ZnSbTe in Pmn21, orthorhombic was studied in PET-OMat-S (machine-learned potential), where its E_f equals 0.0 eV/atom.

Within HSE06, Hf5S in C2/m is found to have a N(E) within ~0.2 eV of EF of 0.663 states/eV per atom.

Cs3AuI2 in I4/mmm (on the lattice of Rb3AuI2) was studied in HSE06, where its theoretical minimum vertical band gap equals 3.275 eV.

Sn2AsS in R-3m was studied in HSE06, where its N(E) within ~0.2 eV of EF equals 0.431 states/eV per atom.

FeNi2Te4 in C2/m (+3% biaxial strain in the (001) plane) was studied in HSE06, where its volume per atom equals 21 Å3/atom.

Within r2SCAN, BaSrSeSO8 in P3m1, trigonal is found to have an E_f of -2.1 eV/atom.

CaAg2Se2 in I4/mmm was studied in HSE06, where its E_f equals -0.8 eV/atom.

Measurements on S (orthorhombic (rhombic), Fddd) at ambient pressure find a highest zone-centre phonon of 473 cm⁻¹ (polycrystal, 300 K, Raman-active Ag internal mode, Raman scattering). Within r2SCAN+D3(BJ), elemental sulfur (S) in Cmme, orthorhombic (at 2 GPa) (remark: without LO-TO splitting) is found to have a highest-frequency Γ mode without LO–TO splitting of 756 cm-1.

Within r2SCAN, Li4Ge4As3P in R3m, rhombohedral is found to have a theoretical band gap of 0.2 eV.

Measurements on HgTe (F-43m) at ambient pressure find a volume of 33.50 Å³/atom (diffraction). Within BLYP, zinc-blende mercury(II) telluride (at 4 GPa) is found to have a volume per atom of 36 Å3/atom.

yttrium scandium tungsten oxide (YSc5WO12) in P1, triclinic (+2% biaxial strain in the (001) plane) was studied in PBEsol, where its strain energy per atom equals 7.877 meV/atom and its average in-plane normal stress (+ tensile, − compressive) equals 5.274 GPa.

radium strontium selenide (RaSr2Se3) in P-3m1, trigonal was studied in HSE06, where its volume per atom equals 34 Å3/atom.

Within r2SCAN-L, intermetallic Mo3Nb in Cmcm, orthorhombic is found to have a N(E) within ~0.2 eV of EF of 0.483 states/eV per atom.

cesium hexabromotungstate(V) (CsWBr6) in R-3m, rhombohedral (+1.5% biaxial strain in the (0001) plane) was studied in LDA, where its N(E) within ~0.2 eV of EF equals 1.048 states/eV per atom, its strain energy per atom equals 2.625 meV/atom and its average in-plane normal stress (+ tensile, − compressive) equals 0.822 GPa.

Within PET-OMat-S (machine-learned potential), intermetallic Ru2Cu in P-6m2, hexagonal (on the lattice of Ru2Rh) (remark: without LO-TO splitting) is found to have a highest-frequency Γ mode without LO–TO splitting of 278 cm-1.

Within PBEsol+DMFT, intermetallic Ti3MnFe2 in P4/mmm, tetragonal is found to have a max. long-lived d moment (PM state) of 0.508 Bohr magnetons, an instantaneous d-shell moment (maximum over sites) of 1.958 Bohr magnetons and a quasiparticle mass enhancement of 1.453.

magnesium mercury sulfide (MgHg2S3) in Immm, orthorhombic was studied in PBEsol, where its calculated density equals 7.348 g/cm^3, its mean nearest-neighbor separation equals 2.645 angstrom, its a equals 3.834 angstrom, its unit-cell parameter b equals 5.309 angstrom, its c lattice constant equals 11.58 angstrom and its mean Hg-site bond distance (CN = 6) equals 2.729 angstrom.

intermetallic TaPt3 in Fmmm, orthorhombic was studied in LDA, where its theoretical band gap equals 0.0 eV.

CoNi2 in I4/mmm (-0.5% biaxial strain in the (001) plane) was studied in r2SCAN, where its magnetic moment per atom equals 1.1 μ_B/atom.

Within r2SCAN, ruthenium nitride (Ru2N) in P63/mmc, hexagonal is found to have a N(E) within ~0.2 eV of EF of 0.913 states/eV per atom.

Within r2SCAN, Al5P2As2Sb in R3m, rhombohedral (at 6 GPa) is found to have a softest optical mode frequency at q = 0 (negative if unstable) of 44.88 cm-1.

In experiments on In2Te5 (C2/c), the volume is 35.19 Å³/atom (diffraction). Within r2SCAN, diindium pentatelluride (In2Te5) in I4/m, tetragonal is found to have a volume per atom of 36 Å3/atom.

Within MACE-MPA-0 (machine-learned potential), MgYCuAsP in Cm, monoclinic is found to have a volume per atom of 20 Å3/atom.

SnGeAs2 in I-42d, tetragonal was studied in PBEsol, where its calculated density equals 5.921 g/cm^3, its mean nearest-neighbor separation equals 2.555 angstrom, its a equals 6.917 angstrom, its c lattice constant equals 7.998 angstrom and its mean Sn-site bond distance (CN = 4) equals 2.844 angstrom.